- MnRuOsSn (F-43m): DFT-r2SCAN formation energy -0.04 eV/atom
- MoGaAl (010) surface (Cmcm): DFT-r2SCAN (remark: on (010), next to Mo) barrier to splitting adsorbed H2 in r2SCAN 0.08 eV, transition-state energy for splitting H2 in r2SCAN -0.58 eV, energy of H2's fragments side by side in r2SCAN -0.63 eV
- K2Ba3Mg2H12 (R-3m): DFT-r2SCAN formation energy -0.43 eV/atom
- Rb2BaTi2O6 (I4/mmm): DFT-r2SCAN formation energy -2.88 eV/atom
- Cu6HfWTe4Se4 (100) surface (F-43m): DFT-r2SCAN surface energy 0.38 J/m2
- K4Mn15S21 (C2/m): DFT-r2SCAN density 3.52 g/cm³, energy above competing phases 51 meV/atom, cohesive energy 3.90 eV/atom, states at Fermi level 0.24 per eV per atom
- PtTi15O32 (P-4m2): DFT-r2SCAN formation energy -3.13 eV/atom
- chalcopyrite CuInS2 (I-42d): r²SCAN+rVV10 formation energy -0.63 eV/atom; vs experimental value: formation enthalpy -221.7 kJ/mol, or -0.5744 eV/atom
- D022 TaAl3: DFT-r2SCAN mean energy of a set of vacancies 1.68 eV
- NaBaHO (F-43m): r²SCAN+rVV10 volume 18.4 Å³/atom
- Ru3Ge (P4/mmm): DFT-r2SCAN volume 13.6 Å³/atom
- Y3NiAlO7 (P63): r²SCAN+U formation energy -3.34 eV/atom
- HgWO4 (P21/c): r²SCAN+rVV10 formation energy -1.74 eV/atom; vs experimental value: HgWO4 (C2/c): formation enthalpy -937 kJ/mol (298 K)
- UCo3B2 (P6/mmm): DFT-r2SCAN net magnetic moment 0.27 μB/atom
- LiGaAl2O2N2 (Pmc21): DFT-HSE06 formation energy -1.89 eV/atom
- WZ AlAs: DFT-r2SCAN computed band gap 2.13 eV; vs experimental value: AlAs (F-43m): band gap 2.15 eV (300 K)
- CsCdIn2As3 (112) surface (P42/mmc): DFT-r2SCAN ionization energy 4.32 eV
- Rb3KV4F24 (R-3): DFT-r2SCAN net magnetic moment 0.00 μB/atom
- NbGaGe (Fdd2): r²SCAN+rVV10 bulk modulus 152 GPa
- WZ InP: a learned potential, on slabs that it relaxed and DFT didn't mean surface energy of the equilibrium shape, from slabs that a learned potential relaxed and DFT didn't 0.88 J/m², share of the equilibrium shape on its main form of face, from slabs that a learned potential relaxed and DFT didn't 40 %, flatness of the equilibrium shape, from slabs that a learned potential relaxed and DFT didn't 1, elongation of the equilibrium shape, from slabs that a learned potential relaxed and DFT didn't 1.34, sphericity of the equilibrium shape, from slabs that a learned potential relaxed and DFT didn't 0.93
- NiCu6Ge (112) surface (P4/mmm): DFT-r2SCAN (remark: on (112), with the saddle 0.53 eV below the gas) barrier to splitting gaseous H2 in r2SCAN 0 eV
- Ti8N7 (Fm-3m): DFT-r2SCAN density 5.29 g/cm³, energy above competing phases 18 meV/atom, cohesive energy 6.59 eV/atom, states at Fermi level 0.64 per eV per atom
- MgCdHfO4 (P4122): DFT-HSE06 computed band gap 4.48 eV
- Lu2Mo3O12 (P-421m): r²SCAN (on a learned potential's structures, which DFT didn't relax again where its forces were small, with any size correction from that potential's own relaxations) (remark: here with no correction for the supercell's size) migration barrier for interstitial Cu along the easiest path 0.69 eV
- PtBr2F2 (P21/c), (100) surface: band alignment in G0W0 (on r²SCAN's bands) ionisation energy by G0W0 9.28 eV, electron affinity by G0W0 at the most stable face 6.41 eV
- Ti5Ag4 (P3m1): DFT-r2SCAN density 7.15 g/cm³, energy above competing phases 85 meV/atom, cohesive energy 3.84 eV/atom, states at Fermi level 0.62 per eV per atom
- YPaO4 (C2/m): DFT-r2SCAN computed least direct gap 3.15 eV
- PrZr2Ir2 (I4/mmm): DFT-r2SCAN volume 22.6 Å³/atom
- WSi2N4 (R3m): r²SCAN+rVV10 shear modulus 89 GPa, Young's modulus 219 GPa
- ordered MoSe0.5S1.5 (P3m1): DFT-HSE06 computed least direct gap 1.62 eV
- TaPt5Be (113) surface (P4/mmm): DFT-r2SCAN work function 5.20 eV
- CsThAgPo3 (Cmcm): r²SCAN+rVV10 volume 38.8 Å³/atom